{"compound": "NiSi", "space_group": "Pmmn", "system": "neutral Si vacancy, 32-atom cell, Ni-rich", "method": "RPBE", "remark": "doubtful: it includes the strain energy of another functional's geometry", "formation enthalpy [eV]": 0.06}
{"compound": "HfRh3", "space_group": "Pm-3m", "method": "SevenNet-0 (machine-learned potential)", "volume per atom [Å³/atom]": 15.5, "experiment": "volume = 14.96 Å³/atom (diffraction)"}
{"compound": "GaAl4As5", "space_group": "Cm, No. 8", "system": "(010) face, 8.0 Å film", "method": "optB88-vdW", "E_vac − E_VBM [eV]": 5.49}
{"compound": "Ba2TiRuO6", "space_group": "P4/mmm", "method": "MACE-MPA-0 (machine-learned potential)", "Voigt–Reuss–Hill shear modulus [GPa]": 76.76, "Young's modulus (Voigt–Reuss–Hill average) [GPa]": 198.8, "elastic tensor component C11 [GPa]": 265.7, "elastic tensor component C12 [GPa]": 97.64, "elastic tensor component C13 [GPa]": 120.6, "elastic tensor component C33 [GPa]": 247.4}